crystal; symmetry; system; method; remark; result; experimental value
RbCs4I3Br2; P4/mmm, tetragonal; -; PET-MAD-S 1.6+D3(BJ) (machine-learned potential); -; "C44 8.25 GPa; Poisson's ratio (Voigt–Reuss–Hill average) 0.218; v_L (polycrystal) 2.435 km/s; v_t (polycrystal) 1.462 km/s; Debye temperature Θ_D from the average sound velocity 137.5 K"; -
Li2ZnVO4; P-6m2, hexagonal; -; PET-OMat-S (machine-learned potential); -; C44 66.96 GPa; -
ordered Hf0.6Zr0.4N; R-3m, rhombohedral; -; MACE-MPA-0 (machine-learned potential); -; "C44 151.4 GPa; Poisson's ratio (Voigt–Reuss–Hill average) 0.287; v_L (polycrystal) 6.306 km/s; v_t (polycrystal) 3.444 km/s; Debye temperature Θ_D from the average sound velocity 500.9 K"; -
palladium; Fm-3m, cubic; -; r²SCAN; -; "C44 63.54 GPa; Poisson's ratio (Voigt–Reuss–Hill average) 0.393; v_L (polycrystal) 4.534 km/s; v_t (polycrystal) 1.900 km/s; Debye temperature Θ_D from the average sound velocity 259.5 K"; C44 = 71.37 GPa (single crystal, 293 K, ultrasonic), Poisson's ratio = 0.38, longitudinal speed of sound = 4.68 km/s (polycrystal), transverse speed of sound = 1900 m/s, or 1.9 km/s (fcc), Debye temperature = 275 K
Ti; Fm-3m; -; vdW-DF; -; C44 57.14 GPa; -
TaWMoP3; P-6, hexagonal; -; PET-OMAD-S (machine-learned potential); -; "C44 184.2 GPa; Poisson's ratio (Voigt–Reuss–Hill average) 0.277; v_L (polycrystal) 5.935 km/s; v_t (polycrystal) 3.298 km/s; Debye temperature Θ_D from the average sound velocity 447.8 K"; -
PbMg2Se3; P-3m1, trigonal; -; PET-MAD-S 1.6 (machine-learned potential); -; "C44 39.05 GPa; Poisson's ratio (Voigt–Reuss–Hill average) 0.250; v_L (polycrystal) 4.251 km/s; v_t (polycrystal) 2.453 km/s; Debye temperature Θ_D from the average sound velocity 283.4 K"; -
HfZrCrN3; P3m1, trigonal; -; SevenNet-l3i5 (machine-learned potential); not the ground state; "C44 81.82 GPa; Poisson's ratio (Voigt–Reuss–Hill average) 0.358; v_L (polycrystal) 5.431 km/s; v_t (polycrystal) 2.555 km/s; Debye temperature Θ_D from the average sound velocity 387.1 K"; -
ReMoO6; P4mm, tetragonal; constrained to the WMoO6 lattice; SevenNet-l3i5 (machine-learned potential); -; "C44 39.32 GPa; Poisson's ratio (Voigt–Reuss–Hill average) 0.215; v_L (polycrystal) 5.561 km/s; v_t (polycrystal) 3.350 km/s; Debye temperature Θ_D from the average sound velocity 451.8 K"; -
ordered Cd0.5Hg0.5Se; P-4m2, tetragonal; -; PET-OMat-S (machine-learned potential); -; "C44 21.30 GPa; Poisson's ratio (Voigt–Reuss–Hill average) 0.347; v_L (polycrystal) 3.099 km/s; v_t (polycrystal) 1.500 km/s; Debye temperature Θ_D from the average sound velocity 160.8 K"; -
YScP2; P4/mmm; -; MACE-MPA-0 (machine-learned potential); -; C44 50.18 GPa; -
Mg2Mn4S5Se; P3m1; -; MACE-MPA-0 (machine-learned potential); -; C44 15.06 GPa; -
CuPt-ordered GaP0.5As0.5; R3m, rhombohedral; -; GFN1-xTB (tight binding); -; "C44 30.70 GPa; Poisson's ratio (Voigt–Reuss–Hill average) 0.269; hardness (Vickers, empirical estimate) 5.186 GPa; v_L (polycrystal) 4.973 km/s; v_t (polycrystal) 2.794 km/s; Debye temperature Θ_D from the average sound velocity 324.8 K"; -
RuMoCN; P-6m2, hexagonal; -; MACE-MPA-0 (machine-learned potential); -; C44 49.79 GPa; -
PdInAl; F-43m; -; PBE; -; "C44 23.84 GPa; Poisson's ratio (Voigt–Reuss–Hill average) 0.383; v_L (polycrystal) 4.254 km/s; v_t (polycrystal) 1.851 km/s; Debye temperature Θ_D from the average sound velocity 228.9 K"; -
ScH2F; P4/mmm, tetragonal; constrained to the InH2F lattice; PET-MAD-S 1.6 (machine-learned potential); -; "C44 17.23 GPa; Poisson's ratio (Voigt–Reuss–Hill average) 0.335; v_L (polycrystal) 6.736 km/s; v_t (polycrystal) 3.359 km/s; Debye temperature Θ_D from the average sound velocity 454.7 K"; -